{"compound": "MgLa2FeO6", "space_group": "C2/m", "method": "PET-OMat-S (machine-learned potential)", "bulk modulus [GPa]": 115}
{"compound": "LaRu4Sb12", "space_group": "Im-3", "system": "+1.5% uniaxial strain along [001], other dimensions held", "method": "r²SCAN", "density of states within about 0.4 eV of the Fermi level [states/eV per atom]": 0.518, "energy relative to the unstrained cell [meV/atom]": 3.356, "uniaxial stress, positive in tension [GPa]": 2.983}
{"compound": "NaNbS2", "space_group": "P-6m2", "experimental value": "NaNbS2 (P63/mmc): volume 17.81 Å³/atom (diffraction)", "method": "GGA-PBEsol", "volume [Å³/atom]": 17.6}
{"compound": "Al7P2As3Bi2", "space_group": "R3m", "method": "GGA-PBEsol", "density of states within about 0.4 eV of the Fermi level [states/eV per atom]": 0.095}
{"compound": "MgHg3Se2Te2", "space_group": "Cmmm", "method": "r²SCAN", "density of states within about 0.2 eV of the Fermi level [states/eV per atom]": 0.385}
{"compound": "AlB2-type MoB2", "system": "+1.5% isotropic strain within the (11-20) plane", "method": "optB88-vdW", "density of states within about 0.2 eV of the Fermi level [states/eV per atom]": 0.548, "mean Fermi velocity [10⁵ m/s]": 5.915, "energy relative to the unstrained cell [meV/atom]": 7.452, "mean in-plane stress, positive in tension [GPa]": 8.673}
{"compound": "Mo3PtB4", "space_group": "Pmmm", "method": "r²SCAN", "density [g/cm³]": 10.48, "mean distance to the nearest neighbour [Å]": 2.069, "lattice constant a [Å]": 3.070, "lattice constant b [Å]": 3.191, "lattice constant c [Å]": 8.511, "mean distance from the Mo site to its first shell of neighbours [Å]": 2.353}
{"compound": "C9H6AuClN3PS3", "space_group": "P-1", "system": "under 4 GPa", "method": "rVV10", "hole mass (harmonic mean over directions) [m_e]": 1.469}
{"compound": "Mn3Sn", "space_group": "P63/mmc", "system": "at 6 GPa", "method": "GGA-PBEsol", "net magnetic moment [μB/atom]": 1.21}
{"compound": "Ta2Al3", "space_group": "I4/mmm", "experimental value": "Ta2Al3 (phase not stated): formation enthalpy -94.6 kJ/mol (298 K, Knudsen effusion mass spectrometry)", "method": "MACE-MPA-0 (machine-learned potential)", "formation energy [eV/atom]": -0.15}
{"compound": "CdHg5S5Se", "space_group": "P3m1", "method": "r²SCAN", "shear modulus (Hill average) [GPa]": 14.53, "Young's modulus (Hill average) [GPa]": 40.15, "elastic constant C11 [GPa]": 77.21, "elastic constant C12 [GPa]": 50.11, "elastic constant C13 [GPa]": 41.39, "elastic constant C33 [GPa]": 88.91}
{"compound": "NaCl-type CdSe", "experimental value": "CdSe (α, P63mc): formation enthalpy -143.1 kJ/mol, or -0.7416 eV/atom (298.15 K, selected value from second and third law evaluations, vapour pressure and EMF)", "method": "RPA@r2SCAN", "formation energy [eV/atom]": -0.63}
{"compound": "C6H4N2O4", "space_group": "P21/c", "system": "at 3 GPa", "method": "HSE06+D3", "computed smallest direct gap [eV]": 3.254}
{"compound": "TlCdSbBr6", "space_group": "P312", "method": "r²SCAN", "lowest optical phonon at the zone centre (negative if imaginary) [cm⁻¹]": 19.11}
{"compound": "CuAgHgSnTe4", "space_group": "I-4", "system": "+0.75% isotropic strain within the (001) plane", "method": "BEEF-vdW", "volume [Å³/atom]": 34.4}
{"compound": "Ba2Mg4InSn3", "space_group": "P-4m2", "method": "GGA-PBEsol", "density of states within about 0.2 eV of the Fermi level [states/eV per atom]": 0.333}
{"compound": "UAsTe", "space_group": "P4/nmm", "experimental value": "UAsTe (I4/mmm): ordered moment 1.59 μB (for U, 4.2 K, neutron powder diffraction)", "method": "PBEsol+SOC", "density of states within about 0.2 eV of the Fermi level [states/eV per atom]": 1.887, "largest spin moment on one atom [μB]": 1.725, "largest orbital moment on one atom, in size [μB]": 2.674}
{"compound": "AgCuAuI2Br2", "space_group": "C2", "method": "GFN1-xTB (tight binding)", "remark": "doubtful: it relaxed to a cell whose proportions differ from the given one's by over 8%", "density of states within about 0.4 eV of the Fermi level [states/eV per atom]": 1.491}
{"compound": "SrCaIr2O6", "space_group": "C2/m", "method": "SevenNet-0 (machine-learned potential)", "formation energy [eV/atom]": -1.68}
{"compound": "Ni5GaP", "space_group": "P4/mmm", "system": "-1% isotropic strain within the (100) plane", "method": "r²SCAN", "lattice constant c [Å]": 6.098, "density [g/cm³]": 8.398, "mean distance to the nearest neighbour [Å]": 2.287, "shortest distance from Ni to its first shell of neighbours [Å]": 2.195, "longest distance from Ni to its first shell of neighbours [Å]": 2.528, "strain normal to the (100) plane [%]": 0.963}
{"compound": "Ti2Cu4Ni2B", "space_group": "I4/mmm", "system": "using the Ti2Rh4Ni2B cell parameters", "method": "BEEF-vdW", "net magnetic moment [μB/atom]": 0.34}
{"compound": "NiTlSe", "space_group": "C2/m", "method": "HSE06", "remark": "doubtful: it includes the strain energy of another functional's geometry", "formation energy [eV/atom]": -0.31}
{"compound": "In4P2AsSb", "space_group": "Pmm2", "method": "LDA", "computed band gap [eV]": 0.00}
{"compound": "Ir5Ni2", "space_group": "I4/mmm", "system": "under 2 GPa", "method": "GGA-PBEsol", "volume [Å³/atom]": 13.0}
{"compound": "Pb2Ti2O5", "space_group": "Pmmm", "method": "MACE-MPA-0 (machine-learned potential)", "bulk modulus [GPa]": 128}
{"compound": "CrPd12Zn3", "space_group": "P4/mmm", "method": "HSE06", "net magnetic moment [μB/atom]": 0.07}
{"compound": "L12 VCo3", "system": "+3% isotropic strain within the (111) plane", "experimental value": "unstrained VCo3 (P6/mmm): volume 11.21 Å³/atom (diffraction)", "method": "MEAM (force field)", "volume [Å³/atom]": 11.6}
{"compound": "Sc3Sb2Se", "space_group": "Immm", "method": "r2SCAN+SOC", "computed band gap [eV]": 0.00}
{"compound": "Li2VF6", "space_group": "P-31m", "method": "GGA-PBEsol", "net magnetic moment [μB/atom]": 0.11}
{"compound": "Nb2V2Pt", "space_group": "Cm", "method": "AM05", "remark": "doubtful: it includes the strain energy of another functional's geometry", "energy relative to the P2/m order [meV/atom]": -20.06}
{"compound": "AgInSe2", "space_group": "P42/m", "system": "under uniaxial strain of -0.5% in the [100] direction", "method": "GGA-PBEsol", "energy relative to the unstrained cell [meV/atom]": 0.033, "uniaxial stress, positive in tension [GPa]": -0.042}
{"compound": "Pt4BSi", "space_group": "C2/m", "method": "r2SCAN+rVV10", "density of states within about 0.2 eV of the Fermi level [states/eV per atom]": 0.138}